Calculated properties

With a calculation of effective masses (r2SCAN on HSE06's structure, without spin-orbit coupling), we obtain for CaBePH in P3m1 a ⟨m_h*⟩ (r²SCAN) of 0.47 m₀, a m*_DOS,e of 1.51 m₀, an electron effective mass in the lightest direction of 0.50 m₀, a heaviest principal electron mass of 0.70 m₀, an energy separation to the next conduction band at the CBM of 2.31 eV and a m*_DOS,h of 0.46 m₀.

With isotropic Eliashberg theory in PBEsol, we obtain for K2MgPb6 in P-3m1 an isotropic Eliashberg T_c of 1.8 K.

With r2SCAN+rVV10, we obtain for K2SrCl4 in I-42d a ρ of 2.73 g cm⁻³, a ΔE vs. competing phases of 10 meV/atom and an E_coh per atom of 3.85 eV atom⁻¹.

Calculations on K2SeBr6 in Fm-3m with r²SCAN yield a computed Kane parameter E_p for the transition across the lowest direct bandgap of 2.22 eV.

With HSE06, we obtain for BaLaCuS3 in Cmcm a computed bandgap energy of 2.27 eV.

With r²SCAN, we obtain for TlNO3 in R3m a ρ of 5.32 g cm⁻³, a ΔE vs. competing phases of 11 meV/atom and an E_coh per atom of 3.66 eV atom⁻¹. Experimentally, TlNO3 (orthorhombic, Pnma) has a density of 5.56 g/cm³ (single crystal).

Calculations on TlHS in Cmc21 with HSE06+D3 yield a volume per atom of 21.3 Å3/atom.

Calculations on SrSnP in P4/nmm with r²SCAN yield a volume per atom of 28.7 Å3/atom.

With HSE06, we obtain for alpha-LiGaO2 in R-3m a computed E_g^dir of 6.20 eV. Experimentally, LiGaO2 (Pna21) has an optical gap of 5.6 eV (at an unstated temperature, on a sample made by ion exchange).

Calculations on Lu3ScPb2Po2 in R3m with r²SCAN yield a magnetic moment of 0.00 μ_B/atom.

With r2SCAN, of the electrons alone, at long wavelengths, we obtain for BiCu2SbSe4 in Pmn21 a refractive index of 3.509 and an optical birefringence of 0.172.

With GGA-PBEsol, we obtain for CaYPtZn in F-43m a volume per atom of 21.0 Å3/atom.

Calculations on Mg2Zn in I4/mmm with r²SCAN yield a formation energy of -0.04 eV atom⁻¹.

With r²SCAN, we obtain for Li2MgPdO3 in Pmmm a magnetic moment of 0.00 μ_B/atom.

Calculations on Sr3TiNb2O10 in Cmcm with GGA-PBEsol yield a ρ of 5.25 g cm⁻³.

Calculations on TlTe in Fm-3m with PBEsol with the coupling to phonons yield a linear specific heat coefficient of 4.00 mJ/(mol K²).

With r²SCAN, we obtain for Cs2HgCdBr6 in P-3m1 a r2SCAN-calculated ε_inf of 3.52.

Calculations on SrZn2P2 in P-3m1 (carriers: both) with a model fitted to full electron-phonon transport (PBEsol, on bands fitted to HSE06's, with spin-orbit coupling) yield a maximum p-type power factor (direction-averaged, from a model fitted to full matrix elements) of 12 μW/(cm K²).

Calculations on CsThCuAu3 in P3m1 with r²SCAN yield a formation energy of -0.41 eV atom⁻¹.

With isotropic Eliashberg theory in r2SCAN, we obtain for Zr5NiSb3 in P63/mcm a T_c obtained from the isotropic Eliashberg equations with the r²SCAN functional of 0.8 K.

Calculations on CsPdCl3 in Ibam with r²SCAN yield a formation energy of -1.35 eV atom⁻¹.

Calculations on PbUO4 in R-3m with r²SCAN yield a magnetic moment of 0.00 μ_B/atom.

With phonons alone in r2SCAN, at 300 K, we obtain for LiMgPdIn in F-43m a r2SCAN electron mean free path at room temperature of 17.6 nm.

Calculations on Cs2AgYCl6 in Fm-3m with r2SCAN+rVV10 yield a static relative permittivity of 8.5.